DFT results

ilmenite-type MnSnO3 (R-3), +3% biaxial strain in the (0001) plane | DFT-HSE06 | net magnetization 0.00 μ_B/atom
orthorhombic CCo₂GdSi (No. 63) | PBE+U | net magnetization 0.00 μ_B/atom
orthorhombic Co₂CrO₆Sb (No. 63) | DFT-r2SCAN | net magnetization 0.50 μ_B/atom
orthorhombic Fe-Co-Pt-Ni compound FeCoPtNi (No. 47), biaxially strained by +0.8% in the (001) plane | SCAN | net magnetization 1.55 μ_B/atom; vs expt.: unstrained FeCoPtNi (alloy, Fm-3m): saturation moment per atom 1.452 μB (50 K, isothermal magnetization)
CrNiF4 (Cmmm) | LDA+U (remark: not the ground state) | net magnetization 1.00 μ_B/atom
LiNiP2O7 (C2), +1.6% biaxial strain in the (100) plane, other dimensions held | DFT-r2SCAN | net magnetization 0.09 μ_B/atom
rhombohedral Mn₂ZrTiO₆ (manganese zirconium titanium oxide) (No. 146), (0001) biaxial strain, ε∥ = +1.5%, ε⊥ = 0 | DFT-PBE | net magnetization 0.00 μ_B/atom
tetragonal Mn-Fe compound MnFe₄ (No. 139) | SCAN | net magnetization 2.78 μ_B/atom
TiCoPtAl (Pmmm), -2.4% biaxial strain in the (001) plane, other dimensions held | DFT-PBE | net magnetization 0.22 μ_B/atom
monoclinic GdTaO₄ (gadolinium tantalum oxide) (No. 13) | DFT-PBE | net magnetization 1.17 μ_B/atom; vs expt.: GdTaO4 (C2/c): saturation moment per atom 1.147 μB (powder, saturating magnetisation at 2 K and 9 T)
CrN (Fm-3m), on the lattice of NbN | MS2 | net magnetization 1.50 μ_B/atom
monoclinic CuCrO₂ (copper chromium oxide) (No. 12) | DFT-PBEsol | net magnetization 0.00 μ_B/atom
tetragonal Li₂FeCoO₄ (lithium iron cobalt oxide) (No. 119) | DFT-PBEsol (remark: doubtful) | net magnetization 0.45 μ_B/atom
SbTe₄V, two-dimensional (2D) nanosheet | DFT-PBE | net magnetization 0.18 μ_B/atom
cubic Mn₃ZnC (manganese zinc carbide) (No. 221), FM spin arrangement | RPBE | net magnetization 1.37 μ_B/atom; vs expt.: Mn3ZnC (cubic perovskite, Pm-3m): saturation moment per atom 0.942 μB (ferromagnetic cubic phase, extrapolated from 231 K)
TiV3O6 (R3) | vdW-DF-cx | net magnetization 0.14 μ_B/atom
orthorhombic B₄CdFe₄Pb (No. 65), at p = 8 GPa | DFT-PBE | net magnetization 0.42 μ_B/atom
MnFePtNi5 (Pmmm) | DFT-PBE | net magnetization 1.21 μ_B/atom
orthorhombic Mn-Fe-Ni compound Mn₂FeNi₃ (No. 47) | LAK | net magnetization 2.09 μ_B/atom
orthorhombic Ti-Ru-Al compound Ti₃Ru₂Al₃ (No. 25), ε_[100] = -1.6%, uniaxial | DFT-r2SCAN | net magnetization 0.19 μ_B/atom
monoclinic CuCrHfSe₄ (copper chromium hafnium selenide) (No. 10) | DFT-PBEsol | net magnetization 0.43 μ_B/atom
orthorhombic BCsF₆Ni (No. 74) | PBE+U | net magnetization 0.00 μ_B/atom
tetragonal Fe₃Co₃Pb₂C₂ (iron cobalt lead carbide) (No. 115) | DFT-r2SCAN | net magnetization 0.83 μ_B/atom
tetragonal Ba₂TiMnSb₄ (barium titanium manganese antimonide) (No. 119), strained +0.75% in shear between [110] and [001] | DFT-PBEsol (remark: doubtful) | net magnetization 0.38 μ_B/atom
rhombohedral LiFe₆SnGe₃ (lithium iron tin germanide) (No. 160), biaxially strained by -1.6% in the (0001) plane | MS2 | net magnetization 0.83 μ_B/atom
CaCu3Ti4O12 (Im-3), -1.5% biaxial strain in the (111) plane | DFT-PBEsol | net magnetization 0.15 μ_B/atom
hexagonal HfCrN₂ (hafnium chromium nitride) (No. 187) | DFT-PBEsol | net magnetization 0.44 μ_B/atom
hexagonal W-Mo-Co compound WMoCo₆ (No. 187), at p = 20 GPa | DFT-PBE | net magnetization 0.20 μ_B/atom
tetragonal Fe-Co-Ni compound FeCo₂Ni (No. 123) | revTPSS | net magnetization 1.64 μ_B/atom
MgCoO3 (R-3) | AM05 | net magnetization 0.20 μ_B/atom
rhombohedral Cu-Co-Ni compound CuCoNi₂ (No. 166) | DFT-PBEsol | net magnetization 0.68 μ_B/atom
orthorhombic HMnO₂ (No. 63) | LDA+U | net magnetization 1.00 μ_B/atom